DFT results

r2SCAN gives TiW4C5 (#166) (spin polarization neglected) a modulus of rigidity of 254 GPa and a Young's modulus of 621 GPa.
r²SCAN+rVV10 predicts that KHf2Se6 (Immm) has an average volume per atom of 24.2 Å³ per atom.
r2SCAN predicts that KPd2P (P4/nmm) has a calculated density of 5.06 g/cm³, a cohesive energy per atom of 3.49 eV atom⁻¹ and a total density of states (TDOS) at EF of 1.13 per eV per atom.
r2SCAN predicts that LuRu2 (#194) has a magnetic moment of 0.07 μB per atom.
r²SCAN+rVV10 gives UTiO5 (Pma2) a mean Li half-cell voltage on discharge to 0.05 V of 0.74 V, a specific capacity Q for Li at potentials ≥ 0.05 V of 708 mAh/g and a relative volume change upon reaction with lithium down to 0.05 V of 62 %.
r2SCAN gives hexagonal sodium carbonate an E_form of -1.85 eV atom⁻¹. Measurements on Na2CO3 (C2/m) find a formation enthalpy of -269.67 kcal/mol (291 K).
PBE gives Na4VO4F (#9) an average volume per atom of 15.5 Å³ per atom.
HSE06 gives Mg3SiSe4Br2 (#62) a calculated band gap of 3.76 eV.
r2SCAN gives CsV3Bi4Se (#191) (remark: the magnetic order is undecided) a lowest energy among non-FM spin configurations, referenced to FM of -158 meV per magnetic atom.
HSE06 gives WTeO6 (#155) a calculated band gap of 3.30 eV.
PBE predicts that NiMnSb2O6 (#146) has a magnetic moment of 0.10 μB per atom.
r²SCAN+rVV10 predicts that Mg2HgSb2 (#156) has an E_form of -0.26 eV atom⁻¹.
r2SCAN gives TiGaGe (Cmcm) a calculated band gap of 0.00 eV.
vdW-DF3-opt2 predicts that NaCu2AlP2 (#72) has a magnetic moment of 0.00 μB per atom.
r2SCAN gives β-lithium nitride a calculated density of 1.72 g/cm³, a formation energy with respect to competing phases of 8 meV/atom and a cohesive energy per atom of 2.82 eV atom⁻¹. Experimentally, Li3N (hexagonal, P6/mmm) has a density of 1.27 g/cm³ (298 K).
r2SCAN predicts that Pb2CdO2Br2 (#12) has an ion-clamped dielectric constant (r²SCAN) of 4.96.
r2SCAN gives Mn5O8 (#12) a largest site-resolved magnetic moment of 3.96 μB, a magnetization of 0.00 T and a lowest energy among non-FM spin configurations, referenced to FM of -42 meV per magnetic atom. Measurements on Mn5O8 (C2/m) find an ordered moment of 3.8 μB (for Mn, give or take 0.2, the largest of three sites, at 9 K, by neutron diffraction, on a powder).
r²SCAN+U gives Fe3SiO5 (#12) a calculated minimum direct band gap of 0.97 eV.
r²SCAN+U predicts that nickel sesquioxide (#167) has a largest site-resolved magnetic moment of 1.17 μB, a magnetization of 0.51 T, an abs((N_↑ − N_↓)/(N_↑ + N_↓)) at EF of 100 % and a lowest energy among non-FM spin configurations, referenced to FM of 47.4 meV per magnetic atom.
r²SCAN+rVV10 gives PbSnS2 (#11) an average volume per atom of 25.3 Å³ per atom.
r²SCAN+U predicts that manganese niobate (#12) has a magnetic moment of 0.00 μB per atom.
r2SCAN gives SrY4Ge3 (P-6c2) a calculated density of 5.17 g/cm³, a formation energy with respect to competing phases of 47 meV/atom, a cohesive energy per atom of 4.58 eV atom⁻¹ and a total density of states (TDOS) at EF of 0.11 per eV per atom.
PBE predicts that Ti5Mo5Ge2B4 (#8) has a magnetic moment of 0.00 μB per atom.
r²SCAN+rVV10 predicts that KTcF6 (#132) has an E_form of -2.61 eV atom⁻¹.